Simulation summary

Pb4S3Se(10-10) in R-3m, no. 166, 6.2 Å thick film | revPBE | computed direct gap Eg,dir 0.373 eV
beta-MoSi2 | HSE | computed direct gap Eg,dir 1.141 eV
wurtzite InP in P63mc | RPBE+D3 | computed direct gap Eg,dir 1.013 eV; vs experiment: InP (P63mc): band gap 1.42 eV (nanostructure, 300 K, photoluminescence)
Zn3SSe2(1 0 0) in Cmc21, no. 36, 11.7 Å thick film | revPBE | computed direct gap Eg,dir 2.553 eV